DFT results

Ge3Si3N8 [#146]; SCAN; theoretical widest gap near the Fermi level 3.427 eV; theoretical gap between filled and empty levels 3.427 eV
Al3In2 [#2]; DFT-PBEsol; lattice constant a 3.050 Å; lattice constant b 5.697 Å; lattice constant c 6.250 Å; density 5.043 g/cm³; mean distance to the nearest neighbour 2.842 Å; mean distance from In to its 12 nearest neighbours 3.170 Å
CuZnS4 [P21/c]; DFT-PBEsol; transverse speed of sound in a polycrystal 3.193 km/s; elastic Debye temperature 419.2 K
boron nitride [#36], neutral H in an interstitial position, +1.6% biaxial strain in the (11-20) plane, 32-atom supercell; DFT-PBE; net spin moment of the cell 1 μB; largest spin moment on one atom 0.145 μB
Ru2FePb [Fm-3m], (110) surface, 4.4 Å film; DFT-PBEsol; surface energy 1.37 J/m²
CoFeCeP2 [#119], (100) surface plane, slab thickness = 5.6 Å; DFT-PBE (remark: doubtful); density of states within about 0.2 eV of the Fermi level 1.722 states/eV per atom
stishovite (silica), (110) surface plane, slab thickness = 14.8 Å; r²SCAN+D4; theoretical smallest direct gap 4.714 eV; vs experiment: bulk SiO2 (P42/mnm): optical gap = 8.75 eV (single crystal, 290 K, optical absorption threshold)
InSc2YN4 [#119], (100) surface plane, slab thickness = 11.6 Å; DFT-PBEsol; ionization energy 3.77 eV
WSSe [#160], free-standing 2D crystal, layer count 4; RPBE (remark: doubtful); work function 3.12 eV
ZnSnP2 [P-4m2], neutral Sn vacancy, 32-atom cell; HSEsol; theoretical gap between filled and empty levels 0.000 eV; largest spin moment on one atom 0.238 μB
GeSb2Se4 [#160], free-standing 2D crystal, 1L; DFT-HSE06; theoretical band gap 0.31 eV
zircon-type bismuth vanadate, (110) surface plane, slab thickness = 7.8 Å; PET-OMat-S (machine-learned potential); surface energy 0.51 J/m²
YCBr [C2/m], sheet, 1 layer; r²SCAN+rVV10; density of states within about 0.2 eV of the Fermi level 0.250 states/eV per atom
Nowotny–Juza lithium zinc nitride, (110) surface plane, slab thickness = 8.6 Å; DFT-PBEsol; electron affinity 3.23 eV
Ru [Fm-3m], (001) surface, 9.4 Å film; DFT-PBE (remark: doubtful: it includes the strain energy of another functional's geometry); surface energy 3.05 J/m²
bismuth telluride [#166]; PET-OMAD-S+D3(BJ) (machine-learned potential); formation energy -0.22 eV per atom; vs experiment: formation enthalpy = -77.4 kJ/mol (298 K)
Ta2CAl [R-3m], (11-20) surface, 6.2 Å film; MS2 (remark: doubtful: it includes the strain energy of another functional's geometry); surface energy 2.78 J/m²
SnSiO4 [#88]; DFT-PBE; formation energy -2.02 eV per atom
Ta3S2 [#39]; DFT-PBE; lattice constant a 7.526 Å; lattice constant b 17.39 Å; lattice constant c 5.648 Å; vs experiment: a = 7.478, b = 17.222, c = 5.605 Å (diffraction, on the paper's own axes)
Li4Se3S [#156]; DFT-r2SCAN; electron effective mass 0.36 electron masses
GeSi9 [#119], neutral Ge antisite on the Si site (site 4 of 5), 50-atom host supercell, Ge-rich regime; DFT-PBEsol; formation energy 0.05 eV
wulfenite (lead molybdate), neutral interstitial Mo, supercell size: 24 atoms; DFT-PBEsol; theoretical widest gap near the Fermi level 0.824 eV; theoretical gap between filled and empty levels 0.824 eV
Mo5W [#10], (100) surface plane, slab thickness = 5.4 Å; EAM (force field); surface energy 2.82 J/m²
Cd5ZnSSe5 [Pm], Al substituting for Cd (site 1 of 5), 20% Al; DFT-PBE; lattice constant a 7.388 Å; lattice constant b 4.279 Å; lattice constant c 10.50 Å; mean distance from the doped site to its 4 nearest neighbours 2.497 Å; change in volume per atom -1.324 %